Simulation summary

1. RuAgF<sub>6</sub> (space group R-3, #148), under uniaxial strain of +2.4% in the [0001] direction, other dimensions fixed: HSE06 (remark: doubtful) hole mass (harmonic mean over directions) 2.046 m_e
2. Mn3Fe7Pt2Pd2 (space group P4mm): GAM (remark: not the ground state) magnetic moment 2.3 μB per atom
3. As<sub>2</sub>SO<sub>2</sub> (space group C2, #5), +4.5% isotropic strain within the (001) plane: GLLB-SC electron effective mass 1.00 electron masses
4. MgCdSSe (space group R3m, #160): vdW-DF-C09 hole mass (harmonic mean over directions) 0.421 m_e
5. Mo<sub>3</sub>Pt<sub>5</sub> (space group Cmmm, #65): SevenNet-0 (machine-learned potential) shear modulus (Hill average) 63.24 GPa, Young's modulus (Hill average) 175.6 GPa, energy relative to the P4/mmm structure 74.44 meV/atom, Poisson's ratio (Hill average) 0.389, longitudinal speed of sound in a polycrystal 4.530 km/s, transverse speed of sound in a polycrystal 1.934 km/s
6. FePt<sub>6</sub>Pd (space group I4/mmm, #139): PBEsol+DMFT largest lasting moment of a d shell in the paramagnet 3.076 μB, largest instantaneous moment of a d shell 3.201 μB
7. ErAgTe<sub>2</sub> (space group P-42<sub>1</sub>m, #113): HSE06 (remark: doubtful) computed band gap 1.5 eV
8. L12 HfIr<sub>3</sub>, 2 GPa: r2SCAN bulk modulus 310 GPa; vs measured: HfIr3 (Pm-3m): bulk modulus 279 GPa (powder, high-pressure X-ray diffraction)